Calculated properties

compound  symmetry  system  lab value  method  remark  result
orthorhombic Ca2Cu3  No. 71  -  -  HSE06 hybrid DFT  -  calculated band gap 0.0 eV
rhombohedral GaN4ScY2  No. 160  -  -  B1WC  -  calculated smallest direct gap 2.445 eV
tetragonal BrCl5MnRb2  No. 107  -  -  DFT (PBEsol)  -  lowest optical phonon at the zone centre (negative if imaginary) 40.92 cm⁻¹
orthorhombic CoNiRuW  No. 47  -  -  rev-vdW-DF2  -  net magnetic moment 0.2 μB per atom
Ti3Ir2CuGa2Al  Amm2  -  -  DFT (PBEsol)  without LO-TO splitting  highest zone-center phonon frequency 350 cm⁻¹
hexagonal AlCuZn2  No. 194  -  -  PET-MAD-S 1.6 (machine-learned potential)  -  volume 14 Å³ per atom
tetragonal CaCo2Ge2  No. 139  -  a = 4, c = 10.33 Å  DFT (PBEsol)  -  lattice constant a 3.912 Å; lattice constant c 10.21 Å; density 6.441 g/cm³; mean distance to the nearest neighbour 2.458 Å
tetragonal ordered Cd0.5Zn0.5Te  No. 115  -  -  MACE-MPA-0 (machine-learned potential)  -  volume 33 Å³ per atom
orthorhombic ordered CaSe0.25Te0.75  No. 65  -  -  DFT (PBEsol)  -  volume 30 Å³ per atom
InGa4PAs4  Cm  -  -  PET-OMAD-S (machine-learned potential)  -  formation energy -0.3 eV per atom
rhombohedral CHf2  No. 166  -  -  DFT (PBEsol)  -  elastic Debye temperature 322.3 K
orthorhombic Ag4CaP2  No. 65  -  -  HSE06 hybrid DFT  without LO-TO splitting  highest zone-center phonon frequency 415 cm⁻¹
tetragonal AsKP2Zn4  No. 123  -  -  r2SCAN meta-GGA  without LO-TO splitting  highest zone-center phonon frequency 313 cm⁻¹
monoclinic AsCdGeSb  No. 9  -  -  optB88-vdW  -  volume 30 Å³ per atom
hexagonal Ag5Pt  No. 187  -  -  EAM (force field)  -  shear modulus (Hill average) 37.95 GPa; Young's modulus (Hill average) 103.2 GPa; energy relative to the P-62m structure -110.7 meV/atom; Poisson's ratio (Hill average) 0.359; longitudinal speed of sound in a polycrystal 3.743 km/s; transverse speed of sound in a polycrystal 1.756 km/s
YClBr2  C2/m  +1.5% biaxial strain in the (001) plane  -  r2SCAN+D3(BJ)  -  energy relative to the unstrained cell 1.813 meV/atom; mean in-plane stress, positive in tension 0.559 GPa
tetragonal AuIr2Zn3  No. 123  -  -  DFT (PBEsol)  -  density of states within about 0.2 eV of the Fermi level 0.285 states/eV per atom; shear modulus (Hill average) 65.90 GPa; Young's modulus (Hill average) 178.0 GPa; elastic constant C11 237.0 GPa; elastic constant C12 188.5 GPa; elastic constant C13 164.2 GPa
monoclinic CsHS  No. 11  ε_biax = -1% in the (010) plane  -  r2SCAN meta-GGA  -  calculated band gap 3.7 eV
orthorhombic Cu2LaPt3  No. 65  -  -  DFT (PBEsol)  -  formation energy -0.6 eV per atom
tetragonal AsIrLaO  No. 129  -  -  DFT-LDA  -  volume 17 Å³ per atom
tetragonal CdPt5  No. 123  -  -  HSE06 hybrid DFT  -  formation energy -0.1 eV per atom
monoclinic AlTi  No. 8  -  -  DFT (PBEsol)  -  volume 16 Å³ per atom
Sc2SeTe2  R-3m  +1.5% shear strain between [1-100] and [11-20]  -  r2SCAN+rVV10  without LO-TO splitting  highest zone-center phonon frequency 271 cm⁻¹
tetragonal NbZn3Zr4  No. 123  -  -  DFT (PBEsol)  -  density of states within about 0.2 eV of the Fermi level 0.751 states/eV per atom; shear modulus (Hill average) 42.09 GPa; Young's modulus (Hill average) 112.7 GPa; elastic constant C11 150.3 GPa; elastic constant C12 112.8 GPa; elastic constant C13 97.87 GPa
cubic Ge2Mg3Sr  No. 224  -  -  OFR2  -  volume 26 Å³ per atom
rhombohedral Al7P5Sb2  No. 160  -  -  HSE06 hybrid DFT  -  calculated smallest direct gap 1.406 eV
hexagonal Cu3Ta  No. 194  -  -  LAK  -  density of states within about 0.2 eV of the Fermi level 0.771 states/eV per atom
L12 CrPt3  -  -  volume = 14.52 Å³/atom (diffraction)  PET-OMat-S (machine-learned potential)  -  volume 15 Å³ per atom
orthorhombic GaMgRu  No. 47  ε_biax = +0.8% in the (100) plane  -  DFT (PBEsol)  without LO-TO splitting  highest zone-center phonon frequency 312 cm⁻¹
cubic Be5Zn  No. 216  -  -  r2SCAN meta-GGA  -  resistivity at 300 K 10 μΩ cm
rhombohedral CdHgO4Zn2  No. 160  -  -  r2SCAN+D3(BJ)-ATM  -  formation energy -1.1 eV per atom
rhombohedral Be2S5Zn3  No. 160  -  -  DFT (PBEsol)  -  bulk modulus 84 GPa